First-principles data

When MgH₄ZnO₄ in P2/m, monoclinic is calculated with PBE+D3(BJ), the V/N is 8.0 Å³/atom.
When Ag₃CuSn₄ intermetallic in P3̄m1, trigonal is calculated with DFT-PBEsol, the V/N is 21.3 Å³/atom.
When the scandium yttrium nitride Sc₃Y₂N₅ in I4/mmm, tetragonal is calculated with PET-OMAD-S (machine-learned potential), the V/N is 12.5 Å³/atom.
When SrTiO3 (Pm-3m) is measured, the volume is 11.85 Å³/atom (diffraction). We ran MACE-MPA-0 (machine-learned potential) on the strontium titanium oxide SrTiO₃ in R3m, rhombohedral and found that its V/N is 12.4 Å³/atom.